Simulation summary

## rhombohedral Be₂Zn₃S₂Te₃ (R3m)
HSE results
computed smallest direct gap: 1.589 eV
hole mass (harmonic mean over directions): 0.326 m_e

## HgTe (F-43m), +3% uniaxial strain along [111]
DFT-LDA results
volume: 33.6 Å³/atom
experiment: unstrained HgTe (F-43m): volume = 33.50 Å³/atom (diffraction)

## K2InLiTeSe (I212121)
r²SCAN+D4 results
remark: doubtful
hole mass (harmonic mean over directions): 0.892 m_e

## hexagonal ZrAl₂ (P6/mmm)
mBEEF results
computed band gap: 0.00 eV
experiment: ZrAl2 (P63/mmc): band gap = 0 eV (a metal, no gap)

## tetragonal AlGe₂Sb (I4̄2d), +1.6% biaxial (001) strain at constant perpendicular cell length
HSE results
computed band gap: 0.63 eV

## tetragonal SrAg₂Ga₂ (I4/mmm)
HSE results
lowest optical phonon at the zone centre (negative if imaginary): 30.68 cm⁻¹

## orthorhombic Ta₄Nb₄MnFe (Cmmm)
AM05 results
remark: doubtful: it includes the strain energy of another functional's geometry
energy of mixing from Ta2Nb2Mn and Ta2Nb2Fe in the I4/mmm structure: -3.648 meV/atom

## orthorhombic IrAl₂ (Immm)
rev-vdW-DF2 results
computed band gap: 0.00 eV